{"compound": "Sn3Ge3N8", "space_group": "P-6", "system": "neutral N vacancy (next to 2 Ge and 1 Sn), 28-atom cell, from the pure elements", "method": "optB88-vdW", "defect formation energy [eV]": 1.39}
{"compound": "ZrTiN2", "space_group": "Pmmn", "system": "(100) surface, 9.3 Å film", "method": "DFT (PBE)", "electron work function [eV]": 3.53}
{"compound": "ScGe2NbTe8", "space_group": "Cm, No. 8", "method": "DFT (PBEsol)", "volume [Å³/atom]": 27.8}
{"compound": "MnP-type NiSi", "space_group": "Pnma", "system": "(100) surface, 5.2 Å film", "method": "DFT (PBEsol)", "electron work function [eV]": 4.99, "experiment": "NiSi (Pnma): work function = 4.82 eV"}
{"compound": "Cs3NbAl2C3", "space_group": "P-62m, No. 189", "method": "DFT (PBE)", "volume [Å³/atom]": 22.9}
{"compound": "Si2GeSn", "space_group": "P-4m2", "system": "Ga substituting for Si, 1 in 16", "method": "DFT (r2SCAN)", "cell parameter a [Å]": 4.081, "c lattice constant [Å]": 5.819, "mean distance between the dopant and its 4 nearest neighbours [Å]": 2.522, "change in average atomic volume [%]": 0.287}
{"compound": "AlGa3Te2Se2", "space_group": "Cm, No. 8", "method": "DFT (LDA)", "remark": "doubtful: it includes the strain energy of another functional's geometry", "formation enthalpy [eV per atom]": -0.44}
{"compound": "CoCuGe2(100) surface", "space_group": "Pmn21, No. 31", "system": "8.7 Å thick", "method": "vdW-DF2", "electron work function [eV]": 4.62}
{"compound": "In4AlAs5(11-20) surface", "space_group": "R3m, No. 160", "system": "8.6 Å thick", "method": "RPBE", "EA [eV]": 3.68}
{"compound": "zinc-blende BeS(110) surface", "space_group": "F-43m, No. 216", "system": "15.5 Å thick", "method": "DFT (PBEsol)", "E_vac − E_VBM [eV]": 6.43}
{"compound": "Pt3PdSi4", "space_group": "P21/m, No. 11", "method": "DFT (PBE)", "near-Fermi-level density of states (DOS, window half-width ≈ 0.4 eV) [states/eV per atom]": 0.244}
{"compound": "In3GaAs4", "space_group": "P3m1, No. 156", "method": "HSE03", "calculated band gap [eV]": 0.21, "experiment": "In3GaAs4 (alloy, F-43m): band gap = 0.57 eV (13 K, photoluminescence)"}